According to DFT (LDA), the β-molybdenum diboride (11$\bar{2}$0) surface [R$\bar{3}$m, No. 166] (d$_{slab}$ = 7.5 Å) has a density of states within about 0.2 eV of the Fermi level of 0.441 states/eV per atom. According to SCAN, a Sn dopant on an Al site (next to 2 Ag and 10 Al) in AgAl$_{5}$ [C2/m, No. 12] (1 out of 30) has a density of states within about 0.4 eV of the Fermi level of 0.353 states/eV per atom. At the DFT-PBE level, a Se dopant on a Sb site in Ga$_{3}$PAsSb [P3m1, No. 156] (1 out of 4) (remark: doubtful) shows a substitution energy of -0.53 eV. At the DFT (LDA) level, a freestanding sheet of 6H-cadmium iodide [P3m1, No. 156] (number of layers: 4) shows an ionization potential of 6.31 eV. According to PET-OMat-S (machine-learned potential), Ti$_{3}$NbCN$_{3}$ [R3m, No. 160] has an elastic constant C44 of 164.4 GPa and a Poisson's ratio (Hill average) of 0.261. At the DFT-PBEsol level, the Sn$_{4}$GeS$_{3}$Te$_{2}$ (010) surface [R3m, No. 160] (d$_{slab}$ = 6.2 Å) shows an electron affinity of 4.18 eV. According to HSE06@PBE, neutral antisite Sb on the P sublattice in Al$_{4}$PAsSb$_{2}$ [P1, No. 1] (periodic cell with 32 atoms) has a calculated gap between filled and empty levels of 1.288 eV. At the WC level, a N dopant on a C site in TaC (tantalum carbide) [I4/mmm, No. 139] ((001)-oriented, in-plane biaxial strain of -1.6%, 1 of 16 sites doped) shows a density of states within about 0.4 eV of the Fermi level of 0.297 states/eV per atom. According to MACE-MPA-0+D3(BJ) (machine-learned potential), the GaInO$_{3}$ (0001) surface [R$\bar{3}$, No. 148] (d$_{slab}$ = 9.4 Å) has a surface energy of 1.51 J/m². At the DFT-PBEsol level, a Pd dopant on a Ni site (site 3 of 4) in Co$_{3}$Ni$_{4}$Cu$_{3}$ [P3m1, No. 156] (8.33% Pd-doped) shows a lattice constant a of 2.480 Å, a lattice constant c of 20.31 Å, a mean distance from the doped site to its 12 nearest neighbours of 2.511 Å and a change in volume per atom of 1.501 %. At the PET-OMat-S+D3(BJ) (machine-learned potential) level, a freestanding sheet of BiSb$_{3}$Se$_{2}$Te$_{4}$ [Cm, No. 8] (layer count 1) shows a formation energy of -0.15 eV per atom. According to DFT-r2SCAN, the (110) surface of ScAlN2 [P4/mmm] (8.7 Å film) has an electron affinity of 1.94 eV. At the DFT-PBE level, the LiAlPI (11$\bar{2}$0) surface [R3m, No. 160] (d$_{slab}$ = 4.2 Å) (remark: doubtful: the cells may differ in a second way, such as a distortion that only some of them made, so their differences needn't come from the stated change) shows an ionization potential of 5.02 eV. According to DFT-PBE, the 2H-silver (0001) surface (d$_{slab}$ = 4.7 Å) has a calculated band gap of 0.00 eV. When bulk Ag (Fm-3m) is measured, the band gap is 0 eV (a metal, no gap). At the PBE+D3(BJ) level, a freestanding sheet of BiVP$_{2}$Br$_{2}$ [Pm, No. 6] (layer count 1) (remark: doubtful) shows a density of states within about 0.2 eV of the Fermi level of 0.332 states/eV per atom and a spin polarisation near the Fermi level of 63.22 %. At the HSE06@PBE level, a (001)-oriented surface of GaNbO$_{4}$ (gallium niobate) [C2/m, No. 12] (d$_{slab}$ = 12.6 Å) shows an electron affinity of 2.75 eV. At the DFT-PBE level, the FeCoAs$_{2}$ (100) surface [Pmn2$_{1}$, No. 31] (d$_{slab}$ = 6.8 Å) (remark: doubtful) shows a density of states within about 0.2 eV of the Fermi level of 1.127 states/eV per atom. According to DFT (LDA), LaCu$_{4}$Ni [Cmmm, No. 65] has a formation energy of -0.16 eV per atom. Experimentally, LaCu4Ni (P6/mmm) has a formation enthalpy of -93.3 kJ/mol (298 K). At the DFT-PBE level, the (100) surface of NiAgIn4 [I422] (13.6 Å film) shows a density of states within about 0.2 eV of the Fermi level of 0.486 states/eV per atom. At the DFT-PBE level, the full-Heusler LiPd$_{2}$Ge (110) surface (d$_{slab}$ = 4.2 Å) shows a density of states within about 0.2 eV of the Fermi level of 0.425 states/eV per atom. According to EAM (force field), CoAg [P4/nmm] has a volume of 14.2 Å³ per atom. At the DFT-PBE level, the CdSnTe$_{2}$ (11$\bar{2}$0) surface [R$\bar{3}$m, No. 166] (d$_{slab}$ = 6.7 Å) shows a surface energy of 0.33 J/m². According to MACE-MPA-0+D3(BJ) (machine-learned potential), a Si dopant on a Sb site in GaAlSbBi [R3m, No. 160] (1 out of 7) has a substitution energy of 0.70 eV. According to SevenNet-l3i5 (machine-learned potential), the (100) surface of LiBGeO4 [I-4] (6.8 Å film) has a surface energy of 1.34 J/m².